[DFT-PBE] cubic Ca2CrReO6 [Fm-3m, No. 225] (remark: doubtful): magnetic moment per atom = 0.10 Bohr magnetons per atom
[r2SCAN+rVV10] hexagonal KMnCO3F [P-6m2, No. 187] (remark: not the ground state): calculated E_g = 2.84 eV
[DFT-PBEsol] NiCr2O4 [Fd-3m], -2.25% uniaxial strain along [001]: atomic volume = 9.9 Å³/atom [experimental value: unstrained NiCr2O4 (Fd-3m): volume 10.24 Å³/atom (302 K, diffraction)]
[DFT-HSE06] tetragonal ordered ZnSe0.5S0.5 [P-4m2, No. 115]: calculated E_g = 2.49 eV
[PET-OMAD-S (machine-learned potential)] tetragonal ordered W0.5Mo0.5S3 [P4/mmm, No. 123] (remark: without LO-TO splitting): highest Γ-point phonon frequency = 437 cm-1
[DFT-r2SCAN] monoclinic Sr6FeIr2O12 [C2/m, No. 12]: magnetic moment per atom = 0.38 Bohr magnetons per atom
[DFT-r2SCAN] rhombohedral AgBiO2 [R-3m, No. 166], biaxially strained by +1.5% in the (0001) plane: atomic volume = 18.7 Å³/atom
[DFT-PBE] monoclinic CuC2N2Te2 [C2/m, No. 12]: calculated E_g = 0.00 eV
[MACE-MPA-0 (machine-learned potential)] CoNi3SiGe3 [Pm]: atomic volume = 13.1 Å³/atom
[DFT-PBE] trigonal IrCo2 [P-3m1, No. 164], uniaxial [0001] strain of +2.4%, laterally clamped (remark: not the ground state): magnetic moment per atom = 1.18 Bohr magnetons per atom
[DFT-r2SCAN] tetragonal GeSb2S2Te2 [I-4m2, No. 119]: ΔH_f = 0.02 eV/atom
[SevenNet-0 (machine-learned potential)] La2Ni4Zn3Ge3 [P6/mmm], +1.2% biaxial strain in the (0001) plane: atomic volume = 17.1 Å³/atom
[PET-OMat-S (machine-learned potential)] tetragonal Na2CaNI [P4/mmm, No. 123] (remark: without LO-TO splitting): highest Γ-point phonon frequency = 320 cm-1
[DFT-PBE] orthorhombic tridymite (silicon(IV) oxide) [C2221, No. 20], biaxially strained by +2.4% in the (001) plane: atomic volume = 16.5 Å³/atom [experimental value: unstrained SiO2 (C2221): volume 15.08 Å³/atom (diffraction)]
[DFT-PBEsol] tetragonal VZn2Ge [P4/mmm, No. 123], constrained to the HfZn2Ge lattice: magnetic moment per atom = 0.34 Bohr magnetons per atom
[AM05] cubic Ca3Pb [Pm-3m, No. 221]: ⟨v_F⟩ = 2.453 10⁵ m/s
[DFT-PBE] CdZnSeTe [Pmm2], -2.4% biaxial strain in the (100) plane, other dimensions held: mean nearest-neighbour distance = 2.571 Å, minimum first-shell distance around Zn = 2.511 Å, longest center-to-vertex distance in the Zn coordination polyhedron = 2.615 Å
[DFT-PBE] trigonal CoNiCu [P3m1, No. 156], -2% uniaxial deformation along [1-100]: atomic volume = 11.1 Å³/atom
[PBE+D3(BJ)+SOC] indium(II) sulfide, 2D slab, uniaxial Δa/a_0 = -2.4%, with a the shortest lattice vector: ionisation energy = 6.35 eV
[DFT-PBEsol] tetragonal Mn2FeCo [P4/mmm, No. 123], +1% uniaxial deformation along [001] (remark: doubtful): D(E_F) = 0.894 states/eV per atom
[optB88-vdW] CrSi2 [P6422], +1.2% uniaxial strain along [0001]: reciprocal of the direction-averaged inverse hole effective mass = 1.135 m_e [experimental value: unstrained CrSi2 (C40, P6222): hole mass 3.2 m_e (density-of-states)]
[DFT-PBEsol] orthorhombic ordered Hf0.5Ti0.5Si2 [Amm2, No. 38]: a-axis length = 3.603 Å, b-axis length = 3.589 Å, length of lattice vector c = 13.91 Å, ρ_calc = 6.250 g/cc, mean nearest-neighbour distance = 2.525 Å, minimum first-shell distance around Si = 2.405 Å
[DFT-PBE] orthorhombic Al3GaSb2As2 [Fmm2, No. 42]: longest center-to-vertex distance in the As coordination polyhedron = 2.546 Å
[HSEsol] Sr2SnTiO6 [I4/m]: calculated E_g = 4.68 eV
[DFT-PBEsol] orthorhombic MoSnSe4 [Imma, No. 74]: calculated E_g = 0.00 eV
[DFT-PBE] rhombohedral CuBiBr4 [R-3m, No. 166]: atomic volume = 29.9 Å³/atom
[AM05] Cs2AgTaS4 [Fddd], -1.5% uniaxial strain along [100]: atomic volume = 32.6 Å³/atom [experimental value: unstrained Cs2AgTaS4 (Fddd): volume 32.40 Å³/atom (diffraction)]
[DFT-PBE] rhombohedral ordered Cd0.2Hg0.8S [R3m, No. 160]: ΔH_f = -0.26 eV/atom
[DFT (LDA)] rhombohedral NiAgAl2 [R3m, No. 160] (remark: doubtful): electronic density of states near the Fermi level (within about 0.2 eV) = 0.447 states/eV per atom
[PBE+D3(BJ)] rhombohedral Mg2CaHgO4 [R3m, No. 160], under an applied pressure of 20 GPa: volume change = -10.99 %
[DFT-PBEsol] bct elemental tin [I4/mmm, No. 139]: ρ_calc = 7.542 g/cc, mean nearest-neighbour distance = 3.255 Å, a-axis length = 3.936 Å, length of lattice vector c = 3.374 Å, ⟨d⟩ from the Sn site to its 14 NNs = 3.466 Å [experimental value: a = 3.182, c = 5.831 Å (diffraction); Sn (white, I41/amd): density 7.265 g/cm³]
[BLYP] cubic Li3SrGaTe4 [P-43m, No. 215]: lowest optical phonon frequency at Γ (imaginary shown as negative) = 39.93 cm-1